First-principles data

Task: estimate the r²SCAN+D3(BJ) result for a free-standing 2D crystal of arsenic triselenide.
Answer: average in-plane Young's modulus of the sheet 40.84 N/m

Q: What does DFT (PBE) give for W4Ag (Fmmm) (+1.2% biaxial strain in the (001) plane)?
A: The volume per atom is 17 Å3/atom.

Q: What does SCAN give for VWS3Se (P3m1)?
A: The magnetic moment per atom is 0.2 μB/atom.

Task: estimate the GFN1-xTB (tight binding) result for Ga4AlP5 (Imm2).
Answer: volume per atom 22 Å3/atom

Q: What does AM05 give for intermetallic Ta₂Rh (I4/mcm, no. 140)?
A: The electronic DOS in a window of about ±0.2 eV centered on the Fermi energy is 0.721 states/eV per atom.

Task: estimate the EAM (force field) result for L10 FeNi (P4/mmm, no. 123) (-0.75% [001] uniaxial strain).
Answer: energy difference ΔE with respect to the unstrained lattice 0.189 meV per atom and uniaxial stress (tension positive) -0.763 GPa

Task: estimate the DFT (LDA) result for zinc aluminate spinel.
Answer: calculated Eg (direct) 4.185 eV

Task: estimate the GFN1-xTB (tight binding) result for SnGeSi6 (Amm2) (-1.6% uniaxial strain along [010]).
Answer: calculated bandgap energy 0.0 eV

Task: estimate the DFT (PBEsol) result for zirconium germanate (P4̄m2, no. 115) (remark: doubtful).
Answer: direction-averaged optical dielectric constant 6.072 and static refractive index n(0) averaged over directions 2.464

Task: estimate the LDA+SOC result for ordered Rb₂S₀.₅Te₀.₅ (R3̄m, no. 166) (remark: doubtful: it includes the strain energy of another functional's geometry).
Answer: heat of formation -1.0 eV/atom

Task: estimate the DFT (PBE) result for intermetallic CaGa₅ (F4̄3m, no. 216) (at a pressure of 0.5 GPa).
Answer: unit-cell edge length a 7.889 angstrom, ρ 5.258 g cm⁻³, mean NN distance 2.940 angstrom, d_min(Ca–first shell) 3.272 angstrom, largest Ca–ligand distance in the first coordination shell 3.416 angstrom and (V − V0)/V0 -1.051 %

Q: What does optB88-vdW give for ordered CuI₀.₂₅Cl₀.₇₅ (P4̄3m, no. 215) ((111) biaxial strain, ε = -2%)?
A: The calculated Eg (direct) is 0.653 eV.

Q: What does DFT (PBEsol) give for lanthanum lutetium aluminum oxide (LaLuAl₂O₆) (I4̄2m, no. 121) ((001) biaxial strain, ε = +2%)?
A: The electron effective mass m* is 0.75 m_0.

Task: estimate the DFT (PBE) result for Hf2CN (Pmmn) (-2.4% biaxial strain in the (100) plane).
Answer: largest N–ligand distance in the first coordination shell 2.326 angstrom and lattice strain perpendicular to the (100) planes 1.328 %

Task: estimate the DFT (LDA) result for TaSbO5 (Pmmm) (remark: doubtful: it includes the strain energy of another functional's geometry).
Answer: heat of formation -2.3 eV/atom

Q: What does DFT (PBEsol) give for ZrNbGe₂O₈ (P4̄m2, no. 115) (at a pressure of 6 GPa)?
A: The (V − V0)/V0 is -3.469 %.

Task: estimate the r²SCANh result for dysprosium tantalate (P2/c, no. 13) (-3% [010] uniaxial strain) (remark: not the ground state).
Answer: maximum atom-resolved spin moment 4.939 Bohr magnetons

Q: What does DFT (PBEsol) give for rubidium dysprosium copper chloride (Rb₂DyCuCl₆) (Fm3̄m, no. 225)?
A: The magnetic moment per atom is 0.5 μB/atom.

Q: What does DFT (LDA) give for GeSi9 (R3m) (-3% biaxial strain in the (0001) plane)?
A: The mean biaxial stress (tension positive) is -7.218 GPa.

Task: estimate the DFT (PBE) result for Mg3ZnS4 (Pm-3m) (-2.25% biaxial strain in the (001) plane, other dimensions held).
Answer: calculated bandgap energy 0.2 eV

Q: What does DFT (PBE) give for ZrCrCN (Cm, no. 8)?
A: The electronic DOS in a window of about ±0.4 eV centered on the Fermi energy is 0.194 states/eV per atom and the maximum atom-resolved spin moment is 2.140 Bohr magnetons.

Task: estimate the DFT (PBE) result for a free-standing 2D crystal of Ge₂NI.
Answer: CBM depth below vacuum 4.2 eV

Q: What does DFT (r2SCAN) give for TiAlPbLaO₆ (P4/nmm, no. 129)?
A: The heat of formation is -3.1 eV/atom.

Task: estimate the DFT (PBE) result for intermetallic RuNi (R3̄m, no. 166) ((0001) biaxial strain, ε = +1.5%).
Answer: electronic DOS in a window of about ±0.2 eV centered on the Fermi energy 1.425 states/eV per atom, average vF 3.535 10⁵ m/s, energy difference ΔE with respect to the unstrained lattice 8.985 meV per atom and mean biaxial stress (tension positive) 7.637 GPa

Q: What does optB86b-vdW give for AlB₅P₆ (Amm2, no. 38)?
A: The electronic DOS in a window of about ±0.4 eV centered on the Fermi energy is 0.063 states/eV per atom.

Q: What does DFT (PBE) give for tin arsenide (Sn₃As₂) (Pn3̄m, no. 224) (lattice parameters set to Zn₃As₂ values)?
A: The calculated bandgap energy is 0.0 eV.

Task: estimate the PBE+U result for vanadium tantalum oxide (VTaO₄) (I4₁md, no. 109).
Answer: unit-cell edge length a 6.699 angstrom and c lattice constant 6.168 angstrom

Q: What does DFT (LDA) give for tantalum tungsten molybdenum selenide (TaW₂MoSe₈) (Pmm2, no. 25) ((010) biaxial strain, ε = +2%) (remark: doubtful)?
A: The electronic DOS in a window of about ±0.4 eV centered on the Fermi energy is 0.254 states/eV per atom.

Task: estimate the PET-MAD-S 1.6 (machine-learned potential) result for cesium silver yttrium chloride (Cs₂AgYCl₆) (Fm3̄m, no. 225) (+3% [001] uniaxial strain).
Answer: volume per atom 31 Å3/atom

Task: estimate the PET-MAD-S 1.6 (machine-learned potential) result for intermetallic YCd₂ (P6/mmm, no. 191) ((112̄0) biaxial strain, ε = +1.5%).
Answer: volume per atom 25 Å3/atom
In the lab, unstrained YCd2 (P-3m1) shows a volume of 24.09 Å³/atom (diffraction).

Q: What does PBE+D3(BJ) give for ε-indium monoselenide (P6̄m2, no. 187) ((0001) biaxial strain, ε = -1.6%)?
A: The volume per atom is 29 Å3/atom.

Q: What does DFT (PBE) give for titanium carbide (P6₃/mmc, no. 194) (lattice parameters set to TiN values)?
A: The electronic density of states at the Fermi level N(EF) is 0.250 states/eV per atom.